DFT results

intermetallic AlZn3 [R-3m, No. 166], ε_biax = +3% in the (0001) plane, all other strains zero | DFT (r2SCAN) (remark: doubtful) | energy relative to the unstrained cell: 15.18 meV/atom
BrClGeH2O2Sr [Cm, No. 8] | DFT (r2SCAN) | electron effective mass: 0.81 electron masses
BaCuGe3 (barium copper germanide) [I4mm, No. 107] | hybrid DFT (HSE06) | density of states within about 0.4 eV of the Fermi level: 0.197 states/eV per atom
In2Sc2AlN5 (indium scandium aluminum nitride) [R3m, No. 160] | DFT (PBEsol) (remark: without LO-TO splitting) | highest zone-center phonon: 661 cm⁻¹
PtPbSe (platinum lead selenide) [Pca21, No. 29] | PET-MAD-S 1.6 (machine-learned potential) (remark: without LO-TO splitting) | highest zone-center phonon: 194 cm⁻¹
L12 TiPt3 [Pm-3m] | PET-OMat-S (machine-learned potential) | volume: 15.3 Å³ per atom; vs measured: volume = 14.80 Å³/atom (diffraction)
Y2Ag2Se3S [Cm] | DFT (PBEsol) | calculated band gap: 1.59 eV
PdAuO2 [R-3m] | hybrid DFT (HSE06) | calculated band gap: 0.00 eV
La3LuAu4O4 (lanthanum lutetium gold oxide) [I4mm, No. 107] | OFR2 | volume: 19.1 Å³ per atom
InS3Sb [Pnma, No. 62] | r2SCAN+D3(BJ)-ATM | formation energy: -0.62 eV per atom
intermetallic Pd4CuIn [P3m1, No. 156] | HSEsol | calculated band gap: 0.00 eV
intermetallic Zn8AgAu [P2/m, No. 10] | hybrid DFT (HSE06) | volume: 15.7 Å³ per atom